Calculated properties

PBEsol gives CeAuGe (space group P63mc) (-2.4% biaxial strain in the (11-20) plane) a cell volume per atom of 21 Å^3/atom. Experimentally, unstrained CeAuGe (P63mc) has a volume of 22.79 Å³/atom (diffraction).

r2SCAN+rVV10 predicts that the hafnium zirconium tin selenide Hf2ZrSnSe8 (space group C2/m, #12) has a calculated band gap of 0.0 eV.

GLLB-SC gives cubic ZrBaO3 (-3% (110) biaxial strain) a hole effective mass mh* harmonically averaged over directions of 1.558 m₀.

optB88-vdW predicts that the V-Mo compound V5Mo2 (space group I4/mmm, #139) has a density of electronic states g(E) within roughly 0.2 eV on either side of the Fermi level of 1.251 states/eV per atom.

PBEsol gives the Ta-W compound TaW7 (space group Immm, #71) a cell volume per atom of 16 Å^3/atom.

PET-MAD-S 1.6 (machine-learned potential) gives Ta4Mo3 (space group P6/mmm) a cell volume per atom of 17 Å^3/atom.

r2SCAN+rVV10 predicts that the manganese aluminum boride Mn3AlB4 (space group Pmmm, #47) (+1% (001) biaxial strain) (remark: doubtful) has a cell volume per atom of 9 Å^3/atom.

PET-OMat-S (machine-learned potential) gives the hafnium cobalt silicide HfCo3Si4 (space group Pm, #6) (remark: doubtful: it relaxed to a cell whose proportions differ from the given one's by over 8%) a polycrystalline shear modulus in the Voigt-Reuss-Hill approximation of 52.38 GPa, a Hill Young's modulus EH of 141.6 GPa, a νH of 0.352, a polycrystalline longitudinal elastic wave velocity vl of 5.656 km s⁻¹, a polycrystalline transverse sound velocity of 2.705 km s⁻¹ and a θD from the mean sound velocity of 379.8 K.

HSE06 predicts that BaCaMo2O8 (space group I-4) (remark: doubtful) has a hole effective mass mh* harmonically averaged over directions of 2.471 m₀.

PBEsol gives ordered CoPdGe0.5Si0.5 (space group P4mm, #99) a heat of formation of -0.2 eV/atom.

MS2 predicts that ordered Hf0.5Ti0.5O2 (space group P-4m2, #115) (cell parameters taken from HfSnO4) (remark: doubtful) has an effective mass of electrons of 1.23 m₀.

SevenNet-l3i5 (machine-learned potential) predicts that Hf3Si2 (space group P4/mbm) has a heat of formation of -0.8 eV/atom.

LDA gives the molybdenum sulfide MoS3 (space group Pnma, #62) a hole effective mass mh* harmonically averaged over directions of 0.920 m₀.

PBEsol predicts that Mn4Fe2GeSi (space group P-4m2) (-3.6% biaxial strain in the (001) plane) (remark: doubtful) has a lattice strain Δd/d0 of the (001) planes of 4.586 %.

HSE06 predicts that a two-dimensional (2D) nanosheet of molybdenum telluride MoTe2 has a work function of 4.7 eV.

r2SCAN+D3(BJ) predicts that CB4Cl6O (space group R3m, #160) (at p = 1 GPa) has a cell volume per atom of 20 Å^3/atom. Experimentally, CB4Cl6O (R3m) at ambient pressure has a volume of 22.69 Å³/atom (292 K, diffraction).

PBEsol predicts that ZrTiGe2O8 (space group I-4) has a cell volume per atom of 10 Å^3/atom.

PBEsol gives Pt2AgNiSi4 (space group Pm) a density of electronic states g(E) within roughly 0.2 eV on either side of the Fermi level of 0.322 states/eV per atom.

PBEsol gives Ta7Ru (space group I4/mmm) a bulk modulus B of 224 GPa.

LDA gives ordered Ta0.5Nb0.5W3 (space group P4/mmm, #123) (+2% (001) biaxial strain) a calculated band gap of 0.0 eV.

r2SCAN predicts that the zirconium tantalum gallium carbide ZrTaGaC (space group P-3m1, #164) has a cell volume per atom of 16 Å^3/atom.

r2SCAN gives BaMn3O4 (space group Cmmm) a density of electronic states g(E) within roughly 0.2 eV on either side of the Fermi level of 0.316 states/eV per atom, a spin polarization near the Fermi level of -25.91 % and a maximum local spin moment of 3.923 μB.

PET-OMat-S (machine-learned potential) predicts that CaNiSi2 (space group Cmmm) has a cell volume per atom of 17 Å^3/atom.

PBEsol predicts that the Ba-Rh-Co-Sn compound BaRhCoSn2 (space group P4/nmm, #129) (remark: doubtful) has a density of electronic states g(E) within roughly 0.2 eV on either side of the Fermi level of 0.789 states/eV per atom.